formula  symmetry  functional  remark  result  expt.
beta-beryllium iodide  -  r²SCAN+rVV10  -  high-frequency edge of the phonon DOS 498 cm-1; DOS-weighted average phonon frequency ω_av 196 cm-1; Debye temperature from the mean phonon frequency 375 K; widest gap in the phonon density of states 227 cm-1; zero-point vibrational energy (ZPVE) 36.4 meV atom⁻¹; specific isochoric heat capacity c_v at T = 298 K 0.254 J/g·K  -
BaCa₄Co₂N₄  P4/ncc  DFT-r2SCAN  -  high-frequency edge of the phonon DOS 753 cm-1; maximum longitudinal phonon frequency at the Gamma point 753 cm-1; DOS-weighted average phonon frequency ω_av 269 cm-1; Debye temperature from the mean phonon frequency 516 K; widest gap in the phonon density of states 254 cm-1; zero-point vibrational energy (ZPVE) 50.0 meV atom⁻¹  -
NbOF₃ (niobium oxytrifluoride)  Cmcm  r²SCAN+rVV10  -  high-frequency edge of the phonon DOS 1031 cm-1; maximum longitudinal phonon frequency at the Gamma point 1031 cm-1; DOS-weighted average phonon frequency ω_av 324 cm-1; Debye temperature from the mean phonon frequency 621 K; widest gap in the phonon density of states 20 cm-1; zero-point vibrational energy (ZPVE) 60.2 meV atom⁻¹  -
GeO₂ (germania)  Ama2  DFT-r2SCAN  -  high-frequency edge of the phonon DOS 968 cm-1; maximum longitudinal phonon frequency at the Gamma point 968 cm-1; DOS-weighted average phonon frequency ω_av 427 cm-1; Debye temperature from the mean phonon frequency 820 K; widest gap in the phonon density of states 234 cm-1; zero-point vibrational energy (ZPVE) 79.5 meV atom⁻¹  GeO2 (tetragonal, P42/mnm): Debye temperature 870 K
In₅As₃S₃  Pmm2  r²SCAN+rVV10  -  high-frequency edge of the phonon DOS 378 cm-1; maximum longitudinal phonon frequency at the Gamma point 378 cm-1; DOS-weighted average phonon frequency ω_av 165 cm-1; Debye temperature from the mean phonon frequency 317 K; widest gap in the phonon density of states 24 cm-1; zero-point vibrational energy (ZPVE) 30.7 meV atom⁻¹  -
C₅H₇CdCl₂N₃O₃  P-1  r²SCAN+rVV10  -  high-frequency edge of the phonon DOS 3711 cm-1; maximum longitudinal phonon frequency at the Gamma point 3711 cm-1; DOS-weighted average phonon frequency ω_av 961 cm-1; Debye temperature from the mean phonon frequency 1843 K; widest gap in the phonon density of states 828 cm-1; zero-point vibrational energy (ZPVE) 178.7 meV atom⁻¹  -
Na₆BeS₄  P6₃mc  DFT-r2SCAN  -  high-frequency edge of the phonon DOS 492 cm-1; maximum longitudinal phonon frequency at the Gamma point 492 cm-1; DOS-weighted average phonon frequency ω_av 204 cm-1; Debye temperature from the mean phonon frequency 392 K; widest gap in the phonon density of states 112 cm-1; zero-point vibrational energy (ZPVE) 38.0 meV atom⁻¹  -
CaGe₃  I4/mmm  DFT-r2SCAN  -  high-frequency edge of the phonon DOS 226 cm-1; DOS-weighted average phonon frequency ω_av 130 cm-1; Debye temperature from the mean phonon frequency 249 K; widest gap in the phonon density of states 0 cm-1; zero-point vibrational energy (ZPVE) 24.1 meV atom⁻¹; specific isochoric heat capacity c_v at T = 298 K 0.373 J/g·K  Debye temperature 330 K (calorimetric, low-temperature heat capacity)
InAlSb₂  R3m  r²SCAN+rVV10  -  high-frequency edge of the phonon DOS 323 cm-1; maximum longitudinal phonon frequency at the Gamma point 323 cm-1; DOS-weighted average phonon frequency ω_av 157 cm-1; Debye temperature from the mean phonon frequency 301 K; widest gap in the phonon density of states 80 cm-1; zero-point vibrational energy (ZPVE) 29.2 meV atom⁻¹  -
Cs2HPO4·2H2O  P21/c  DFT-r2SCAN  -  high-frequency edge of the phonon DOS 3454 cm-1; maximum longitudinal phonon frequency at the Gamma point 3454 cm-1; DOS-weighted average phonon frequency ω_av 834 cm-1; Debye temperature from the mean phonon frequency 1601 K; widest gap in the phonon density of states 1090 cm-1; zero-point vibrational energy (ZPVE) 155.2 meV atom⁻¹  -
SrGe₃S₄  Pm  DFT-r2SCAN  -  high-frequency edge of the phonon DOS 361 cm-1; maximum longitudinal phonon frequency at the Gamma point 361 cm-1; DOS-weighted average phonon frequency ω_av 172 cm-1; Debye temperature from the mean phonon frequency 331 K; widest gap in the phonon density of states 0 cm-1; zero-point vibrational energy (ZPVE) 32.1 meV atom⁻¹  -
PdVO₄  I4₁md  DFT-r2SCAN  may be too low, without LO-TO splitting  high-frequency edge of the phonon DOS 718 cm-1  -
Na₄WO₅  P-1  DFT-r2SCAN  -  high-frequency edge of the phonon DOS 799 cm-1; maximum longitudinal phonon frequency at the Gamma point 795 cm-1; DOS-weighted average phonon frequency ω_av 328 cm-1; Debye temperature from the mean phonon frequency 629 K; widest gap in the phonon density of states 16 cm-1; zero-point vibrational energy (ZPVE) 61.0 meV atom⁻¹  -
Li3SbS3  Pna21  DFT-r2SCAN  -  high-frequency edge of the phonon DOS 446 cm-1; maximum longitudinal phonon frequency at the Gamma point 446 cm-1; DOS-weighted average phonon frequency ω_av 230 cm-1; Debye temperature from the mean phonon frequency 440 K; widest gap in the phonon density of states 11 cm-1; zero-point vibrational energy (ZPVE) 42.7 meV atom⁻¹  -
GeS (germanium monosulfide)  P2₁2₁2₁  DFT-r2SCAN  -  high-frequency edge of the phonon DOS 333 cm-1; maximum longitudinal phonon frequency at the Gamma point 333 cm-1  -
SrCoO₃ (strontium cobaltite)  Pna2₁  r²SCAN+U  -  high-frequency edge of the phonon DOS 692 cm-1; maximum longitudinal phonon frequency at the Gamma point 687 cm-1; DOS-weighted average phonon frequency ω_av 353 cm-1; Debye temperature from the mean phonon frequency 677 K; widest gap in the phonon density of states 0 cm-1; zero-point vibrational energy (ZPVE) 65.6 meV atom⁻¹  -
Sr2BN2Cl  Pnma  DFT-r2SCAN  -  high-frequency edge of the phonon DOS 1762 cm-1; DOS-weighted average phonon frequency ω_av 361 cm-1; Debye temperature from the mean phonon frequency 693 K; widest gap in the phonon density of states 627 cm-1; zero-point vibrational energy (ZPVE) 67.1 meV atom⁻¹; specific isochoric heat capacity c_v at T = 298 K 0.474 J/g·K  -
mcbirneyite (copper(II) orthovanadate)  -  DFT-r2SCAN  -  high-frequency edge of the phonon DOS 953 cm-1; maximum longitudinal phonon frequency at the Gamma point 953 cm-1; DOS-weighted average phonon frequency ω_av 380 cm-1; Debye temperature from the mean phonon frequency 728 K; widest gap in the phonon density of states 130 cm-1; zero-point vibrational energy (ZPVE) 70.6 meV atom⁻¹  -
Sr₂ZnRhO₆  P2₁/c  DFT-r2SCAN  may be too low, without LO-TO splitting  high-frequency edge of the phonon DOS 713 cm-1  -
Sr4NF5  Immm  DFT-r2SCAN  -  high-frequency edge of the phonon DOS 473 cm-1; maximum longitudinal phonon frequency at the Gamma point 473 cm-1; DOS-weighted average phonon frequency ω_av 207 cm-1; Debye temperature from the mean phonon frequency 397 K; widest gap in the phonon density of states 0 cm-1; zero-point vibrational energy (ZPVE) 38.5 meV atom⁻¹  -
Ba₄FeRuO₈  Cmmm  r²SCAN+U  -  high-frequency edge of the phonon DOS 686 cm-1; DOS-weighted average phonon frequency ω_av 269 cm-1; Debye temperature from the mean phonon frequency 515 K; widest gap in the phonon density of states 0 cm-1; zero-point vibrational energy (ZPVE) 49.9 meV atom⁻¹; specific isochoric heat capacity c_v at T = 298 K 0.355 J/g·K  -
LaRuGe3  I4mm  DFT-r2SCAN  -  high-frequency edge of the phonon DOS 286 cm-1; DOS-weighted average phonon frequency ω_av 151 cm-1; Debye temperature from the mean phonon frequency 291 K; widest gap in the phonon density of states 0 cm-1; zero-point vibrational energy (ZPVE) 28.2 meV atom⁻¹; specific isochoric heat capacity c_v at T = 298 K 0.259 J/g·K  -
SiPN₃  P2₁  DFT-r2SCAN  -  high-frequency edge of the phonon DOS 1484 cm-1; maximum longitudinal phonon frequency at the Gamma point 1484 cm-1; DOS-weighted average phonon frequency ω_av 633 cm-1; Debye temperature from the mean phonon frequency 1215 K; widest gap in the phonon density of states 206 cm-1; zero-point vibrational energy (ZPVE) 117.8 meV atom⁻¹  -
PdS₂ (palladium disulfide)  C2/m  r²SCAN+rVV10  may be too low, without LO-TO splitting  high-frequency edge of the phonon DOS 463 cm-1  -
Er(SeO₃)F  P2₁/c  DFT-r2SCAN  -  high-frequency edge of the phonon DOS 876 cm-1; maximum longitudinal phonon frequency at the Gamma point 876 cm-1; DOS-weighted average phonon frequency ω_av 335 cm-1; Debye temperature from the mean phonon frequency 642 K; widest gap in the phonon density of states 107 cm-1; zero-point vibrational energy (ZPVE) 62.2 meV atom⁻¹  -
Y₂MgGeO₆  R-3  DFT-r2SCAN  -  high-frequency edge of the phonon DOS 748 cm-1; DOS-weighted average phonon frequency ω_av 365 cm-1; Debye temperature from the mean phonon frequency 699 K; widest gap in the phonon density of states 31 cm-1; zero-point vibrational energy (ZPVE) 67.8 meV atom⁻¹; specific isochoric heat capacity c_v at T = 298 K 0.508 J/g·K  -
Sn₂MoF₈  P-1  r²SCAN+U+rVV10  -  high-frequency edge of the phonon DOS 642 cm-1; maximum longitudinal phonon frequency at the Gamma point 642 cm-1; DOS-weighted average phonon frequency ω_av 240 cm-1; Debye temperature from the mean phonon frequency 460 K; widest gap in the phonon density of states 82 cm-1; zero-point vibrational energy (ZPVE) 44.6 meV atom⁻¹  -
GaRhO₃  R-3  DFT-r2SCAN  -  high-frequency edge of the phonon DOS 677 cm-1; DOS-weighted average phonon frequency ω_av 394 cm-1; Debye temperature from the mean phonon frequency 756 K; widest gap in the phonon density of states 31 cm-1; zero-point vibrational energy (ZPVE) 73.3 meV atom⁻¹; specific isochoric heat capacity c_v at T = 298 K 0.413 J/g·K  -
ZnInGaTe2Se2  P1  r²SCAN+rVV10  -  high-frequency edge of the phonon DOS 248 cm-1; maximum longitudinal phonon frequency at the Gamma point 248 cm-1; DOS-weighted average phonon frequency ω_av 134 cm-1; Debye temperature from the mean phonon frequency 258 K; widest gap in the phonon density of states 7 cm-1; zero-point vibrational energy (ZPVE) 25.0 meV atom⁻¹  -
Cs₃In₂Cl₉  R-3c  r²SCAN+rVV10  -  high-frequency edge of the phonon DOS 310 cm-1; maximum longitudinal phonon frequency at the Gamma point 308 cm-1; DOS-weighted average phonon frequency ω_av 132 cm-1; Debye temperature from the mean phonon frequency 253 K; widest gap in the phonon density of states 26 cm-1; zero-point vibrational energy (ZPVE) 24.5 meV atom⁻¹  -
Ba₂MgB₆O₁₂  R-3  DFT-r2SCAN  -  high-frequency edge of the phonon DOS 1551 cm-1; DOS-weighted average phonon frequency ω_av 583 cm-1; Debye temperature from the mean phonon frequency 1119 K; widest gap in the phonon density of states 178 cm-1; zero-point vibrational energy (ZPVE) 108.5 meV atom⁻¹; specific isochoric heat capacity c_v at T = 298 K 0.559 J/g·K  -
Co₃Se₄O₁₀Cl₂  C2/m  r²SCAN+U  -  high-frequency edge of the phonon DOS 906 cm-1; maximum longitudinal phonon frequency at the Gamma point 901 cm-1; DOS-weighted average phonon frequency ω_av 321 cm-1; Debye temperature from the mean phonon frequency 616 K; widest gap in the phonon density of states 74 cm-1; zero-point vibrational energy (ZPVE) 59.7 meV atom⁻¹  -